DFT results

G0W0 and the Wannier-Mott model, for the lowest exciton, which may be dark or indirect predicts that monoclinic Bi$_4$Pb$_7$Se$_{13}$ in C2/m (on the r2SCAN+rVV10 structure) (remark: with the binding by the Wannier–Mott model) has a theoretical optical gap of 0.97 eV. Measurements on Bi4Pb7Se13 (C2/m) find a band gap of 0.29 eV (monoclinic).

r2SCAN0 predicts that tetragonal yttrium lithium fluoride in I4$_1$/a (on the r2SCAN structure) has a theoretical smallest direct band-gap energy E$_g$,dir of 11.58 eV. Measurements on LiYF4 (I41/a) find an optical gap of 10.7 eV (single crystal, reflection spectra).

LDA predicts that hexagonal Ge$_3$Sc$_5$ in P6$_3$/mcm has an a-axis length of 7.795 Å and a cell length c of 5.751 Å. Measurements on Ge3Sc5 (P63/mcm) find a = 7.94, c = 5.88 Å (hexagonal).

r2SCANh predicts that monoclinic Al$_4$BaSe$_7$ in Pc has an a-axis length of 7.682 Å, a lattice constant b of 6.565 Å, a cell length c of 14.834 Å and a unit cell parameter beta of 120.99 degrees.

rev-vdW-DF2 gives orthorhombic calcium metagermanate perovskite an orientation-averaged shear modulus G of 104 GPa, a polycrystalline Young's modulus E of 261 GPa, an isotropic transverse contraction ratio of 0.253, a C11 of 298 GPa, a C12 of 110 GPa and a C13 of 105 GPa. Experimentally, CaGeO3 (Pnma) has a shear modulus of 109 GPa (perovskite, isotropic aggregate value).

LDA predicts that helvine (Be$_3$Mn$_4$O$_{12}$SSi$_3$) has a cell volume per atom of 11.6 A^3/atom. Experimentally, it has a volume of 12.14 Å³/atom (diffraction).

r2SCAN+D4 predicts that spinel zinc cobaltite has a maximum phonon frequency at Γ with the non-analytical term correction of 730 1/cm.

revPBE+D3 predicts that orthorhombic CsTe$_3$TmZn in Cmcm has a formation enthalpy of -1.03 eV per atom.

r²SCAN gives hexagonal Mn$_5$Si$_3$ a formation enthalpy of -0.38 eV per atom. In the lab, it shows a formation enthalpy of -231 kJ/mol (298 K).

r2SCAN+D4 predicts that trigonal Br$_9$Rb$_3$Sb$_2$ in P$\bar{3}$m1 has a cell volume per atom of 36.5 A^3/atom. In experiments on it, the volume is 37.89 Å³/atom (diffraction).

HSEsol predicts that TlCl in Pm-3m has a static dielectric constant of 65.8. Experiment gives it a static permittivity of 31.9 (CsCl type, infrared reflectivity oscillator fit).

r²SCAN gives gadolinium aluminate perovskite in Pnma a m$_{spin}$(Gd) of 6.87 μ_B. Measurements on it find an ordered moment of 6.1 μB (for Gd, below 0.83 of the Néel temperature, neutron diffraction).

BLYP predicts that orthorhombic potassium perchlorate has a cell volume per atom of 17.1 A^3/atom. Measurements on it find a volume of 14.80 Å³/atom (120 K, diffraction).

HSE predicts that filled skutterudite LaOs$_4$Sb$_{12}$ has a formation enthalpy of -0.31 eV per atom.

B3LYP gives Ba6Al4(B6O13)(B6O14)(BO3)2 in P-1 (on the r2SCAN structure) a theoretical band-gap energy of 6.61 eV.

revPBE+D3 predicts that monoclinic lanthanum phosphate has a cell volume per atom of 12.9 A^3/atom. In the lab, it shows a volume of 12.79 Å³/atom (diffraction).

vdW-DF-cx gives triclinic CsCuS$_6$ in P$\bar{1}$ a formation enthalpy of -0.38 eV per atom.

HSE gives cubic europium(II,III) sulfide in I$\bar{4}$3d a cell volume per atom of 22.4 A^3/atom. Experimentally, Eu3S4 (I-43d) has a volume of 20.52 Å³/atom (diffraction).

r2SCAN+D3 gives chalcopyrite cadmium tin phosphide in I$\bar{4}$2d a static dielectric constant of 13.2. Experimentally, it has a static permittivity of 11.8 (chalcopyrite).

GGA-PBEsol gives monazite europium phosphate a cell volume per atom of 11.8 A^3/atom. In the lab, it shows a volume of 11.73 Å³/atom (diffraction).

r2SCAN0 predicts that alpha-dysprosium(III) sulfide has a formation enthalpy of -2.50 eV per atom.

AM05 predicts that tetragonal AgTe$_2$Tl in I$\bar{4}$m2 has a cell volume per atom of 28.3 A^3/atom. In the lab, it shows a volume of 29.23 Å³/atom (diffraction).

HSE gives YNiSb in F-43m an a-axis length of 6.317 Å. Experiment gives it a = 6.312 Å (diffraction).

B3LYP predicts that monoclinic gallium telluride in C2/m (remark: it relaxed far from the starting structure; without LO-TO splitting) has a highest Γ-point phonon frequency of 271 1/cm. When GaTe (C2/m) is measured, the highest zone-centre phonon is 280 cm⁻¹ (monoclinic layered, 300 K, Raman spectroscopy).

BEEF-vdW gives B1 sodium bromide a cell volume per atom of 27.6 A^3/atom. Experiment gives it a volume of 26.65 Å³/atom (305 K, diffraction).

vdW-DF3-opt2 predicts that cubic GaNi$_2$V in Fm$\bar{3}$m has an a-axis length of 5.762 Å. Experiment gives it a = 5.806 Å (diffraction).

HSE gives orthorhombic GdS$_3$Sc in Pnma (on the r2SCAN structure) a theoretical band-gap energy of 2.80 eV. Experiment gives it a band gap of 2.1 eV (optical band gap).

PET-OMat (a learned potential that was trained on PBE), at its own relaxed structure and not DFT's gives cubic AlAu$_2$Hf in Fm$\bar{3}$m a formation enthalpy of -0.53 eV per atom.

HSE06+D3 gives 2H-molybdenum diselenide in P6$_3$/mmc an electronic dielectric constant of 13.3. When it is measured, the electronic permittivity is 17.1 (2H, in the basal plane, infrared reflectivity).

r2SCAN+D3 predicts that D022 VPt3 in I4/mmm has a m$_{spin}$(V) of 1.32 μ_B and a m$_{spin}$(Pt) of 0.09 μ_B. As measured, VPt3 (phase not stated) has an ordered moment of 1 μB (for V, 1.7 K, atomically ordered).

QSGW gives MgS in F-43m (on the r2SCAN structure) a theoretical band-gap energy of 6.26 eV.

r2SCANh gives lime (CaO) a maximum phonon frequency at Γ with the non-analytical term correction of 576 1/cm and a Γ-point LO phonon wavenumber of 576 1/cm. Measurements on CaO (Fm-3m) find a zone-centre LO phonon of 577 cm⁻¹.